At the PBE+D3(BJ) level, MoSeTe (No. 160) shows an a-axis lattice constant of 3.395 angstrom, a c-axis lattice parameter of 19.72 angstrom, a D_calc of 7.655 g cm⁻³ and an average nearest-neighbor distance of 2.597 angstrom. According to r2SCAN, Br2CsF (No. 123) (biaxially strained by +3% in the (001) plane) has an a-axis lattice constant of 4.399 angstrom, a c-axis lattice parameter of 7.292 angstrom, a D_calc of 3.668 g cm⁻³, an average nearest-neighbor distance of 2.580 angstrom, a min. F–1NN distance of 2.458 angstrom and a longest F–X distance (X = first-shell neighbor) of 2.458 angstrom. At the PET-OMat-S (machine-learned potential) level, GaPt2Sc (No. 225) shows a lowest zone-centre optic mode frequency (negative when imaginary) of 48.64 cm⁻¹. According to PBEsol, Ga3Ni2 (No. 164) has a DOS near EF (about ±0.2 eV) of 0.273 states/eV per atom, a direction-averaged Drude plasma frequency of 5.507 eV, an in-plane Drude plasma frequency of 5.904 eV, an intraband plasma energy for polarisation parallel to the c axis of 4.614 eV, an orientation-averaged ρλ product of 12.77 10⁻¹⁶ Ω m² and a ρλ figure of merit for basal-plane transport of 11.25 10⁻¹⁶ Ω m². According to r2SCAN, Mo2TaW (No. 216) has a V/N of 16.2 A^3/atom. At the PBEsol level, calcite-type BO3Sc (P = 1.5 GPa) shows a dilatation ΔV/V of -0.880 %. At the PBEsol level, pyrite-type RuS2 shows a Hill shear modulus of 132.4 GPa, an E_Hill of 324.7 GPa, a second-order elastic constant C11 of 448.4 GPa, a second-order elastic constant C12 of 71.72 GPa and a second-order elastic constant C44 of 104.3 GPa. At the PBEsol level, B6LuY2 (No. 166) shows a formation enthalpy of -0.66 eV/atom. At the r2SCAN+D3(BJ)-ATM level, Al2Sn (No. 225) shows a mean carrier speed at the Fermi energy of 8.175 10⁵ m/s. According to r2SCAN, Ga2AlP3 (P3m1) has a directionally averaged hole effective mass (harmonic mean) of 0.262 m0. According to PBEsol, LuTl3 (No. 221) has a Hill shear modulus of 16.78 GPa, an E_Hill of 45.80 GPa, a second-order elastic constant C11 of 71.81 GPa, a second-order elastic constant C12 of 48.75 GPa, a second-order elastic constant C44 of 21.58 GPa and a ν_VRH of 0.365. When CdSe (F-43m) is measured, the electron mass is 0.119 m_e (film, doped, 10.5 nm, 4.2 K, cyclotron resonance). At the LDA level, zinc-blende CdSe (No. 216) (ε_[001] = -2.4%, uniaxial) shows a conduction-band effective mass of 0.05 m0.